| Crystal | Space group | Case | Theory | Remark | Result | experiment |
|---|---|---|---|---|---|---|
| tetragonal Ag2BaSe2 | I4/mmm | under biaxial strain of +2% in the (001) plane | r2SCAN | - | energy relative to the unstrained cell 5.103 meV/atom; mean in-plane stress, positive in tension 1.637 GPa | - |
| monoclinic ordered Ge1.5Si1.5N4 | Pm | under biaxial strain of -1% in the (010) plane | PBEsol | - | hole mass (harmonic mean over directions) 1.148 m_e; mean in-plane stress, positive in tension -4.994 GPa | - |
| HfCl4 | P2/c | +6.75% shear strain between [010] and [001] | PBE+D3(BJ) | - | mean distance to the nearest neighbour 2.384 Å; shortest distance from Cl to its first shell of neighbours 2.316 Å; longest distance from Cl to its first shell of neighbours 2.666 Å | - |
| orthorhombic ordered Mg0.75Cd0.25F2 | Cmcm | - | PBEsol | - | energy of formation -3.19 eV/atom | - |
| hexagonal Fe3Mn3Sn2 | P-6m2 | - | SevenNet-l3i5 (machine-learned potential) | - | bulk modulus 162 GPa | - |
| tetragonal O2Si | I41/amd | - | PBEsol | - | calculated band gap 5.76 eV | O2Si (phase not stated): band gap = 9.0 eV (indirect) |
| rhombohedral MnNiS2 | R-3m | - | PBEsol | doubtful | density of states within about 0.2 eV of the Fermi level 0.316 states/eV per atom; mean Fermi velocity 4.029 10⁵ m/s; spin polarisation near the Fermi level 55.73 %; largest spin moment on one atom 3.611 μB | - |
| rhombohedral HgP2Rb4 | R-3m | - | PBEsol | without LO-TO splitting | top optical phonon 323 cm-1 | - |
| ScIn3O6 | Cm | - | MACE-MPA-0 (machine-learned potential) | - | energy of formation -2.15 eV/atom | - |
| trigonal Mg3S5SeZn3 | P3m1 | - | GLLB-SC | - | mean electron mass 0.24 m_e | - |
| Sr2ZrNbO6 | P4/mmm | at 16 GPa | r2SCAN | - | change in volume -7.420 % | - |
| tetragonal Co2GaO4 | I41/amd | - | r2SCAN | - | largest spin moment on one atom 2.900 μB | - |
| β-N4Sn3 | - | - | revPBE+D3(BJ) | - | calculated band gap 0.00 eV | N4Sn3 (Fd-3m): band gap = 1.6 eV (powder, soft X-ray absorption and emission spectroscopy) |
| tetragonal AgLaO6Ti2 | P4/mmm | under biaxial strain of +2.4% in the (001) plane | PBEsol+U | - | calculated band gap 2.12 eV | - |
| tetragonal ordered Hf0.75Zr0.25O2 | P-4m2 | - | r2SCAN | doubtful: it includes the strain energy of another functional's geometry | energy of formation -3.74 eV/atom | - |
| orthorhombic Ca2O3Zn | Immm | - | PBEsol | - | mean electron mass 0.34 m_e | - |
| monoclinic FeNaO2 | C2/m | under biaxial strain of +0.5% in the (100) plane | SCAN | - | net moment 0.00 μB/atom | unstrained FeNaO2 (R-3m): saturation moment per atom = 1.25 μB (in a saturating field, pulsed-field magnetization to 25 T) |
| tetragonal CuMnO2 | P4/mmm | at a pressure of 6 GPa | PBE | - | volume 9.9 Å³/atom | CuMnO2 (C2/m) at ambient pressure: volume = 11.38 Å³/atom (diffraction) |
| monoclinic CaScSe2Te2Y | P2/m | - | PBEsol | - | volume 28.6 Å³/atom | - |
| monoclinic Ag2Al3Co2In3 | Pm | under biaxial strain of -4.5% in the (001) plane | PET-OMat-S (machine-learned potential) | - | volume 18.1 Å³/atom | - |
| orthorhombic AsNbPTa | Imm2 | +2% biaxial (001) strain at constant perpendicular cell length | PBEsol | - | density of states within about 0.2 eV of the Fermi level 0.183 states/eV per atom | - |
| Ga6P5As | P-4m2 | +1% uniaxial strain along [100] | GLLB-SC | - | mean electron mass 0.32 m_e | - |
| rhombohedral AgBiIP | R3m | - | LDA | - | bulk modulus 57 GPa | - |
| SnNbMoSe6 | P3m1 | at 2 GPa | rev-vdW-DF2 | - | volume 21.6 Å³/atom | - |
| Zr2NbN3 | Immm | - | WC | - | density of states within about 0.2 eV of the Fermi level 0.358 states/eV per atom | - |
| orthorhombic HfO6Sr2Ti | Pmm2 | - | PBEsol | doubtful | mean electron mass 1.64 m_e | - |
| hexagonal B2NP | P-6m2 | - | r2SCAN | doubtful: it includes the strain energy of another functional's geometry | energy of formation 0.08 eV/atom | - |
| SnWS2Se2 | P3m1 | - | LDA | - | density of states within about 0.2 eV of the Fermi level 0.260 states/eV per atom | - |
| monoclinic ordered Sc0.875In0.125N | C2/m | - | r2SCAN+D3(BJ)-ATM | - | hole mass (harmonic mean over directions) 0.436 m_e | - |
| covellite CuS | - | - | WC | - | calculated band gap 0.00 eV | - |
| hexagonal CoTi | P-6m2 | - | PBEsol | - | volume 13.0 Å³/atom | - |
| cubic Co3La8Rh2 | Pm-3m | - | PBE | - | lattice constant a 7.043 Å | - |